{"formula": "Cr2V3O6", "sg": "C2, no. 5", "xc": "r²SCAN+U", "formation energy from the elements [eV per atom]": -2.2}
{"formula": "KBaMgF5", "sg": "P4/nmm, no. 129", "xc": "r²SCAN+rVV10", "volumetric mass density [g/cc]": 4.22, "energy relative to competing phases [meV atom⁻¹]": 24, "cohesive energy Ec [eV per atom]": 5.00}
{"formula": "ordered Cs0.5Rb0.5I", "sg": "R-3m, no. 166", "xc": "GGA-PBE", "total magnetic moment per atom [μB per atom]": 0.0}
{"formula": "PuCm2O5", "sg": "R-3m", "xc": "r²SCAN", "formation energy from the elements [eV per atom]": -3.5}
{"formula": "KVP2S7", "sg": "C2, no. 5", "measured": "volume 23.32 Å³/atom (diffraction)", "xc": "r²SCAN", "mean atomic volume [A^3/atom]": 24}
{"formula": "Ni3Be", "sg": "P4/mmm, no. 123", "case": "without spin polarization", "xc": "r²SCAN", "bulk modulus B0 [GPa]": 214}
{"formula": "Fe2RuO3Cl4", "sg": "Immm, no. 71", "xc": "r²SCAN+U+rVV10", "mean atomic volume [A^3/atom]": 17}
{"formula": "Na2SrTa2O7", "sg": "I4/mmm, no. 139", "xc": "r²SCANh", "theoretical minimum direct band gap [eV]": 3.89, "volumetric mass density [g/cc]": 6.35, "energy relative to competing phases [meV atom⁻¹]": 16}
{"formula": "ordered Rb0.75K0.25Br", "sg": "Pm-3m, no. 221", "xc": "r²SCAN", "modulus of elasticity in shear [GPa]": 7, "Young's modulus E [GPa]": 19}
{"formula": "Bi2MnS4", "sg": "C2/m, no. 12", "xc": "r²SCAN+rVV10", "total magnetic moment per atom [μB per atom]": 0.0}
{"formula": "YFe2H4", "sg": "I4_1/a, no. 88", "measured": "YFe2H4 (phase not stated): saturation moment per atom 0.523 μB (4.2 K, nominal hydrogen content)", "xc": "r²SCAN", "total magnetic moment per atom [μB per atom]": 0.8}
{"formula": "PbF3", "sg": "R-3m, no. 166", "xc": "r²SCAN+rVV10", "formation energy from the elements [eV per atom]": -2.3}